Computed values

GGA-PBEsol gives ordered Ge0.5Si0.5O2 in Cmmm, No. 65 (+3% [010] uniaxial strain) (remark: without LO-TO splitting) an ω_max(Γ) of 843 cm⁻¹.
SevenNet-0 (machine-learned potential) predicts that Hf3Co3Ge2Si in P-6 (remark: without LO-TO splitting) has an ω_max(Γ) of 320 cm⁻¹.
PET-MAD-S 1.6 (machine-learned potential) gives Sn5Si7 in Cm, No. 8 (remark: without LO-TO splitting) an ω_max(Γ) of 465 cm⁻¹.
GGA-PBEsol predicts that WSi in P-6m2 (remark: without LO-TO splitting) has an ω_max(Γ) of 412 cm⁻¹.
MACE-MPA-0+D3(BJ) (machine-learned potential) gives Cd2HgZn3S6 in P3m1, No. 156 (remark: without LO-TO splitting) an ω_max(Γ) of 326 cm⁻¹.
GGA-PBEsol predicts that ZrSiO4 in P2_12_12, No. 18 (in the GeSiO4 lattice) (remark: without LO-TO splitting) has an ω_max(Γ) of 975 cm⁻¹. Experimentally, unstrained ZrSiO4 (zircon, tetragonal, I41/amd) has a highest zone-centre phonon of 1008 cm⁻¹ (Raman spectroscopy).
PBE+D4 gives sphalerite-type CdSe (+1.5% (111) biaxial strain, out-of-plane dimension fixed) (remark: without LO-TO splitting) an ω_max(Γ) of 161 cm⁻¹. Measurements on unstrained CdSe (zincblende, F-43m) find a zone-centre TO phonon of 169 cm⁻¹ (300 K).
r²SCAN predicts that YSc2N3 in C2/m, No. 12 ((001) in-plane biaxial strain of +1%) (remark: without LO-TO splitting) has an ω_max(Γ) of 614 cm⁻¹.
EAM (force field) predicts that MgAg in R-3m, No. 166 (remark: doubtful: it relaxed to a cell whose proportions differ from the given one's by over 8%; without LO-TO splitting) has an ω_max(Γ) of 243 cm⁻¹.
GGA-PBE gives ordered Mg0.75Cd0.25F2 in Pm-3m, No. 221 (remark: without LO-TO splitting) an ω_max(Γ) of 468 cm⁻¹.
Tersoff (force field) gives GeSi2 in P-3m1, No. 164 (+2% (0001) biaxial strain, out-of-plane dimension fixed) (remark: without LO-TO splitting) an ω_max(Γ) of 500 cm⁻¹.
MACE-MPA-0 (machine-learned potential) predicts that La2ScAlO6 in Fm-3m, No. 225 (remark: without LO-TO splitting) has an ω_max(Γ) of 768 cm⁻¹.
rVV10 gives FeSe in P4/nmm, No. 129 (in the FeTe lattice) (remark: without LO-TO splitting) an ω_max(Γ) of 322 cm⁻¹.
r²SCAN predicts that orthorhombic LaScO3 in Pnma (+3% uniaxial strain along [100]) (remark: without LO-TO splitting) has an ω_max(Γ) of 654 cm⁻¹.
PBE+D3 gives Sb2Se2Te in R-3m, No. 166 (+3% (0001) biaxial strain, out-of-plane dimension fixed) (remark: without LO-TO splitting) an ω_max(Γ) of 175 cm⁻¹.
GGA-PBE gives B32 LiIn (in the LiCd lattice) (remark: without LO-TO splitting) an ω_max(Γ) of 294 cm⁻¹.
LDA predicts that Al2PAs in P3m1 (+1.5% uniaxial strain along [11-20], other dimensions held) (remark: without LO-TO splitting) has an ω_max(Γ) of 458 cm⁻¹.
MACE-MPA-0+D3(BJ) (machine-learned potential) predicts that ordered Mg0.5Zn0.5Se in P3m1, No. 156 (remark: without LO-TO splitting) has an ω_max(Γ) of 289 cm⁻¹.
MACE-MPA-0 (machine-learned potential) gives NiH in Fm-3m, No. 225 (remark: without LO-TO splitting) an ω_max(Γ) of 425 cm⁻¹.
GGA-PBEsol predicts that Li2MnO2 in P-3m1, No. 164 (+1.5% [0001] uniaxial strain) (remark: without LO-TO splitting) has an ω_max(Γ) of 567 cm⁻¹.
GGA-PBEsol predicts that YSc2InN4 in I4/mmm, No. 139 (+2.25% shear deformation between [110] and [001]) (remark: without LO-TO splitting) has an ω_max(Γ) of 538 cm⁻¹.
MACE-MPA-0 (machine-learned potential) gives ordered YAl0.5Ga0.5O3 in R3, No. 146 (remark: without LO-TO splitting) an ω_max(Γ) of 704 cm⁻¹.
SevenNet-0 (machine-learned potential) gives Sr2PbZrO6 in Fm-3m, No. 225 (at 5 GPa) (remark: without LO-TO splitting) an ω_max(Γ) of 839 cm⁻¹.
r²SCAN gives TiCo in Pm-3m, No. 221 ((001) in-plane biaxial strain of -1.5%) (remark: without LO-TO splitting) an ω_max(Γ) of 253 cm⁻¹.